crystal & symmetry & experiment & functional & result \\
\hline
In$_{4}$Pd$_{5}$Gd & P4/m & - & DFT-r2SCAN & enthalpy of formation -0.6 eV atom⁻¹ \\
lead selenide & Cmcm & PbSe (Fm-3m): volume 28.45 Å³/atom (120 K, diffraction) & r2SCAN+rVV10 & mean atomic volume 28 Å³/atom \\